DFT results

formula	space group	system	method	V/N [Å³ per atom]	observed
delta′-Ti$_{2}$N	I4$_{1}$/amd, tetragonal	(100) in-plane biaxial strain of -1%	PET-MAD-S 1.6 (machine-learned potential)	12.4	unstrained Ti2N (I41/amd): volume = 12.58 Å³/atom (diffraction)